Simulation summary

| compound | space group | system | experiment | method | remark | net magnetic moment μ [μB per atom] |
|---|---|---|---|---|---|---|
| Cs2AuMnCl6 | P-3m1 | at 8 GPa | - | LAK | - | 0.4 |
| HfV4S5Se5 | P3m1 | at 4 GPa | - | optB86b-vdW | doubtful | 0.1 |
| CuF2 | P42/mnm | -2.4% biaxial strain in the (001) plane | - | PBEsol | - | 0.3 |
| Co3Pd | R-3m, #166 | - | - | LDA | - | 1.3 |
| Sn3CuO4 | P4mm, #99 | (100)-plane biaxial strain: -0.8% | - | PBE+D3(BJ) | - | 0.1 |
| MoReS4 | P-6m2, #187 | under an applied pressure of 1 GPa | - | LDA | - | 0.0 |
| CoCO3 | R-3c | spins alternating (0001) planes | - | PBE | - | 0.0 |
| Li3CuF6 | R-3 | - | - | LAK | - | 0.2 |
| RhCo3 | Cmmm, #65 | - | - | revPBE | - | 1.5 |
| RhCu | Pm-3m, #221 | - | - | PBEsol | - | 0.4 |
| YTiO3 | P63/mmc | - | YTiO3 (orthorhombic GdFeO3-type perovskite, Pnma): saturation moment per atom 0.168 μB (single crystal, 5 K, SQUID magnetometry) | PBE | - | 0.0 |
| HfTa2TiO8 | Cmmm | - | - | LDA | - | 0.1 |
| MnS | R-3m | - | - | PBE+rVV10L+U | - | 0.0 |
| LiFeNbO4 | Imma, #74 | opposite spins on successive (110) layers | - | PBE | - | 0.0 |
| MnCo3P4O16 | Pm | - | - | r2SCAN | - | 0.2 |
| La2NiGeO6 | P4/mmm, #123 | - | - | AM05 | - | 0.1 |